In the lab, ZrO2 (P42/nmc) at ambient pressure shows a volume of 11.13 Å³/atom (diffraction). We ran optB88-vdW on zirconium(IV) oxide (ZrO2) (P4_2/nmc, No. 137) (at a pressure of 7.5 GPa) and found that its volume is 11.0 Å³/atom.

We ran PBE on K3ScI6 (Fm-3m) and found that its volume is 48.4 Å³/atom.

We ran PBE+U on InCuC2O6 (R-3, No. 148) and found that its volume is 11.1 Å³/atom.

We ran PBEsol+D3 on Ga4Se3S (P3m1, No. 156) and found that its volume is 23.1 Å³/atom.

We ran EAM (force field) on CoPd (P-6m2) and found that its volume is 13.2 Å³/atom.

We ran LDA on CaMnSnO4 (Imma) (+1% uniaxial strain along [100]) and found that its volume is 13.3 Å³/atom.

When SnZn2GeO6 (R3, No. 146) ((10-10) biaxial strain, ε = +1.5%) is calculated with MACE-MPA-0+D3(BJ) (machine-learned potential), the volume is 10.8 Å³/atom.

When Ba2SnTiO6 (P4/mmm) (at 4 GPa) is calculated with PBE, the volume is 13.6 Å³/atom.

When BeS2 (Cccm, No. 66) is calculated with PET-OMat-S (machine-learned potential), the volume is 21.1 Å³/atom.

We ran rev-vdW-DF2 on Cu3GeO4 (Cm, No. 8) (at a pressure of 6 GPa) and found that its volume is 10.1 Å³/atom.

When MnMgB3O7 (Cmme, No. 67) is calculated with PBE+U, the volume is 8.8 Å³/atom.

In experiments on PbSr3O (Pm-3m), the volume is 27.32 Å³/atom (diffraction). We ran MACE-MPA-0 (machine-learned potential) on antiperovskite PbSr3O and found that its volume is 28.0 Å³/atom.